| compound | symmetry | system | method | remark | result | observed |
|---|---|---|---|---|---|---|
| I3Sc | P-31m, no. 162 | - | PBE+D3(BJ) | - | ρ 4.782 g/cm^3; average distance from each atom to its closest neighbor 2.876 Å; unit-cell parameter a 7.103 Å; c lattice constant 6.765 Å; mean Sc-site bond distance (CN = 6) 2.876 Å | I3Sc (R-3): density 4.65 g/cm³ |
| Pt2Si | Pnma, no. 62 | - | GGA-PBEsol | - | ρ 16.01 g/cm^3; average distance from each atom to its closest neighbor 2.361 Å; unit-cell parameter a 6.433 Å; unit-cell edge length b 3.645 Å; c lattice constant 7.402 Å; mean Pt-site bond distance (CN = 13) 2.842 Å | Pt2Si (α, ZrH2 type, I4/mmm): density 15.196 g/cm³ (at 34 at.% Si, X-ray density) |
| CuO4Zn3 | Imm2, no. 44 | - | GGA-PBEsol | - | ρ 5.988 g/cm^3; average distance from each atom to its closest neighbor 1.986 Å; unit-cell parameter a 3.421 Å; unit-cell edge length b 8.639 Å; c lattice constant 6.074 Å; mean Cu-site bond distance (CN = 5) 2.037 Å | - |
| Se3W | P4/ncc, no. 130 | - | GGA-PBE | - | ρ 5.325 g/cm^3; average distance from each atom to its closest neighbor 2.366 Å; unit-cell parameter a 6.240 Å; c lattice constant 13.48 Å; mean distance between the Se site and its first-shell neighbors 2.432 Å | - |
| Au2InN | P4/mmm, no. 123 | - | GGA-PBEsol | - | ρ 9.736 g/cm^3; average distance from each atom to its closest neighbor 2.203 Å; unit-cell parameter a 4.139 Å; c lattice constant 5.205 Å; mean In-site bond distance (CN = 2) 2.602 Å | - |
| B2 RuTi | Pm-3m, no. 221 | - | GGA-PBEsol | - | ρ 8.762 g/cm^3; average distance from each atom to its closest neighbor 2.637 Å; unit-cell parameter a 3.045 Å; mean Ti-site bond distance (CN = 8) 2.637 Å | a = 3.06 Å |
| Cu6MgZn | P4/mmm, no. 123 | - | r²SCAN | - | ρ 7.857 g/cm^3; average distance from each atom to its closest neighbor 2.566 Å; unit-cell parameter a 3.711 Å; c lattice constant 7.226 Å; mean Cu-site bond distance (CN = 12) 2.602 Å | - |
| Co2PtSi6 | P-3m1 | - | GGA-PBEsol | - | ρ 6.550 g/cm^3; average distance from each atom to its closest neighbor 2.291 Å; unit-cell parameter a 3.828 Å; c lattice constant 9.618 Å; mean Pt-site bond distance (CN = 8) 2.476 Å | - |
| CoNiSi2 | Pmn21, no. 31 | - | GGA-PBEsol | - | ρ 6.223 g/cm^3; average distance from each atom to its closest neighbor 2.255 Å; unit-cell parameter a 3.137 Å; unit-cell edge length b 5.167 Å; c lattice constant 5.723 Å; mean Co-site bond distance (CN = 10) 2.459 Å | - |
| rock-salt LuS | - | - | GGA-PBE | - | ρ 8.841 g/cm^3; average distance from each atom to its closest neighbor 2.689 Å; unit-cell parameter a 5.378 Å; mean S-site bond distance (CN = 6) 2.689 Å | a = 5.348 Å (diffraction) |
| InPt2Sb | P21/m, no. 11 | - | GGA-PBE | - | ρ 13.07 g/cm^3; average distance from each atom to its closest neighbor 2.750 Å; unit-cell parameter a 5.480 Å; unit-cell edge length b 5.283 Å; c lattice constant 5.551 Å; β angle of the conventional unit cell 97.75 ° | - |
| TeTi | F-43m, no. 216 | - | GGA-PBE | - | ρ 4.518 g/cm^3; average distance from each atom to its closest neighbor 2.756 Å; unit-cell parameter a 6.366 Å; smallest separation between any titanium atom and another atom 2.756 Å | - |
| Ag | Im-3m, no. 229 | - | GGA-PBE | - | ρ 9.976 g/cm^3; average distance from each atom to its closest neighbor 2.857 Å; unit-cell parameter a 3.299 Å; mean Ag-site bond distance (CN = 8) 2.857 Å | Ag (Fm-3m): density 10.49 g/cm³ (at STP) |
| O6Si2Zr | C2, no. 5 | - | GGA-PBEsol | - | ρ 2.881 g/cm^3; average distance from each atom to its closest neighbor 1.668 Å; unit-cell parameter a 9.906 Å; unit-cell edge length b 4.895 Å; c lattice constant 5.791 Å; β angle of the conventional unit cell 92.37 ° | - |
| Hg2S3SeZn2 | P3m1, no. 156 | - | GGA-PBEsol | - | ρ 6.376 g/cm^3; average distance from each atom to its closest neighbor 2.412 Å; unit-cell parameter a 3.991 Å; c lattice constant 13.35 Å; mean Hg-site bond distance (CN = 4) 2.563 Å | - |
| Cd2HfO4 | Pbam, no. 55 | - | GGA-PBE | - | ρ 8.218 g/cm^3; average distance from each atom to its closest neighbor 2.147 Å; unit-cell parameter a 5.562 Å; unit-cell edge length b 10.49 Å; c lattice constant 3.238 Å; mean Hf-site bond distance (CN = 6) 2.115 Å | - |
| As2GaIn | Pmm2, no. 25 | - | r²SCAN | - | ρ 5.438 g/cm^3; average distance from each atom to its closest neighbor 2.518 Å | - |
| Co4TaV | F-43m, no. 216 | - | GGA-PBEsol | - | ρ 11.15 g/cm^3; average distance from each atom to its closest neighbor 2.436 Å; unit-cell parameter a 6.531 Å; mean V-site bond distance (CN = 16) 2.737 Å | - |
| half-Heusler ScPtSb | F-43m | - | GGA-PBEsol | - | ρ 9.577 g/cm^3; average distance from each atom to its closest neighbor 2.731 Å; unit-cell parameter a 6.307 Å; mean Sc-site bond distance (CN = 4) 2.731 Å | a = 6.312 Å (powder) |
| Cd2Mg3Se6Zn | P1, no. 1 | P1 order with 60% unlike pairs | GGA-PBEsol | - | ρ 4.429 g/cm^3; average distance from each atom to its closest neighbor 2.532 Å; unit-cell parameter a 8.027 Å; unit-cell edge length b 8.422 Å; c lattice constant 10.82 Å | - |
| AgO3P | Fd-3m, no. 227 | - | r²SCAN | - | ρ 6.416 g/cm^3; average distance from each atom to its closest neighbor 1.853 Å; unit-cell parameter a 9.180 Å; mean P-site bond distance (CN = 6) 1.729 Å | - |
| HfZrTi2S8 | P2/m | - | r2SCAN+D3(BJ) | - | ρ 4.144 g/cm^3; average distance from each atom to its closest neighbor 2.482 Å; unit-cell parameter a 6.122 Å; unit-cell edge length b 3.535 Å; c lattice constant 11.52 Å; β angle of the conventional unit cell 90.01 ° | - |
| FeO4Sb | F222, no. 22 | - | GGA-PBE | - | ρ 5.220 g/cm^3; average distance from each atom to its closest neighbor 2.002 Å; unit-cell parameter a 5.530 Å; unit-cell edge length b 5.532 Å; c lattice constant 10.05 Å; mean Sb-site bond distance (CN = 6) 1.999 Å | FeO4Sb (rutile, P42/mnm): density 6 g/cm³ (powder) |
| Ge2SiZr | P3m1, no. 156 | - | GGA-PBEsol | - | ρ 4.383 g/cm^3; average distance from each atom to its closest neighbor 2.480 Å; unit-cell parameter a 4.024 Å; c lattice constant 7.147 Å; mean Zr-site bond distance (CN = 4) 2.627 Å | - |
| BaO6SrTi2 | P4/mmm, no. 123 | - | GGA-PBE | - | ρ 5.457 g/cm^3; average distance from each atom to its closest neighbor 2.146 Å; unit-cell parameter a 3.988 Å; c lattice constant 7.972 Å; mean Ti-site bond distance (CN = 6) 1.994 Å | - |
| Ni | Fm-3m | - | GGA-PBE | doubtful | ρ 8.948 g/cm^3; average distance from each atom to its closest neighbor 2.488 Å; mean Ni-site bond distance (CN = 12) 2.488 Å | density 8.9 g/cm³ (fibre) |
| BP | P63/mmc | - | GGA-PBEsol | - | ρ 3.430 g/cm^3; average distance from each atom to its closest neighbor 2.163 Å; unit-cell parameter a 3.041 Å; c lattice constant 5.051 Å; smallest separation between any boron atom and another atom 2.163 Å | BP (cubic, F-43m): density 2.97 g/cm³ (theoretical density) |
| Ba2LiAlO4 | P4/mmm | - | GGA-PBEsol | - | ρ 5.238 g/cm^3; average distance from each atom to its closest neighbor 2.064 Å; unit-cell parameter a 3.924 Å; c lattice constant 7.670 Å; mean Al-site bond distance (CN = 6) 1.998 Å | - |
| GaO6Pb2Sb | P4/mmm, no. 123 | - | GGA-PBE | - | ρ 8.949 g/cm^3; average distance from each atom to its closest neighbor 2.133 Å; unit-cell parameter a 4.002 Å; c lattice constant 8.132 Å; mean Pb-site bond distance (CN = 12) 2.853 Å | - |
| IrPtSi2 | Pmn21 | - | GGA-PBE | - | ρ 12.34 g/cm^3; average distance from each atom to its closest neighbor 2.419 Å; unit-cell parameter a 3.573 Å; unit-cell edge length b 5.479 Å; c lattice constant 6.094 Å; mean Pt-site bond distance (CN = 10) 2.676 Å | - |
| Al2PBr | R3m | - | PBE+D3(BJ) | - | ρ 2.673 g/cm^3; average distance from each atom to its closest neighbor 2.486 Å; unit-cell parameter a 3.884 Å; c lattice constant 23.51 Å; mean distance between the Al site and its first-shell neighbors 2.523 Å | - |
| CdB2TiO6 | R-3 | - | GGA-PBEsol | - | ρ 4.584 g/cm^3; average distance from each atom to its closest neighbor 1.533 Å; unit-cell parameter a 4.800 Å; c lattice constant 15.14 Å; mean Cd-site bond distance (CN = 6) 2.322 Å | - |